DFT results

1. GaCrTeO6 [P42nm]: r2SCAN+U V/N 10 Å³/atom
2. Au2GaAlO4 [P-3m1]: r2SCAN meta-GGA V/N 12 Å³/atom
3. orthorhombic F1 Fe1 Ge1 O3 [Amm2, orthorhombic]: r2SCAN+U V/N 10 Å³/atom
4. trigonal Br1 N3 Y4 [P3m1, trigonal]: r2SCAN+rVV10 V/N 17 Å³/atom
5. RbLaIn4I8 [I-4]: r2SCAN+rVV10 V/N 39 Å³/atom
6. ZnAlON [R3m]: r2SCAN meta-GGA V/N 11 Å³/atom
7. tetragonal As5 La5 Sb38 [P4/mmm, tetragonal], no spin: r2SCAN+rVV10 V/N 29 Å³/atom
8. monoclinic Ba2 O6 Sr1 Te1 [C2/m, monoclinic]: HSE06 hybrid DFT V/N 16 Å³/atom
9. orthorhombic Cs3 Se4 V1 [Pnma, orthorhombic]: r2SCAN meta-GGA V/N 39 Å³/atom
10. tetragonal Be2 Ga1 Ge1 Ir1 Ru1 [P4mm, tetragonal]: r2SCAN meta-GGA V/N 12 Å³/atom
11. cubic Ge1 Hf1 Ni1 [F-43m, cubic]: r2SCAN+rVV10 V/N 16 Å³/atom
12. cubic Bi1 Li8 Na4 Sn3 [Pm-3m, cubic]: r2SCAN meta-GGA V/N 21 Å³/atom
13. orthorhombic B2 Cs2 O12 Rb1 Ta3 [Amm2, orthorhombic]: r2SCAN meta-GGA V/N 14 Å³/atom
14. rhombohedral N1 Nb6 O1 [R-3, rhombohedral]: r2SCAN meta-GGA V/N 15 Å³/atom
15. tetragonal Ba1 O1 Pb2 [P4/nmm, tetragonal]: r2SCAN+rVV10 V/N 26 Å³/atom
16. LaCu7O12 [Im-3]: r2SCAN+U V/N 10 Å³/atom
17. rhombohedral Hg3 Mo1 O6 [R-3, rhombohedral]: r2SCAN meta-GGA V/N 14 Å³/atom
18. monoclinic N3 O10 Rb1 Ti1 [P2_1, monoclinic]: r2SCAN+rVV10 V/N 14 Å³/atom
19. orthorhombic F1 Tl1 [Cmcm, orthorhombic]: rev-vdW-DF2 V/N 23 Å³/atom [observed: F1 Tl1 (Pma2): volume 21.63 Å³/atom (diffraction)]
20. orthorhombic Ca1 O4 Sn2 [Imma, orthorhombic]: r2SCAN+rVV10 V/N 15 Å³/atom
21. rhombohedral Bi1 Pd1 Se3 Y4 [R3m, rhombohedral]: r2SCAN+rVV10 V/N 24 Å³/atom
22. Be2Si7S16 [I-42m]: HSE06 hybrid DFT V/N 23 Å³/atom
23. hexagonal O1 Zn1 [P6_3mc, hexagonal]: r2SCAN meta-GGA V/N 12 Å³/atom
24. ZnGaO(PO4) [Pnnm]: r2SCAN meta-GGA V/N 12 Å³/atom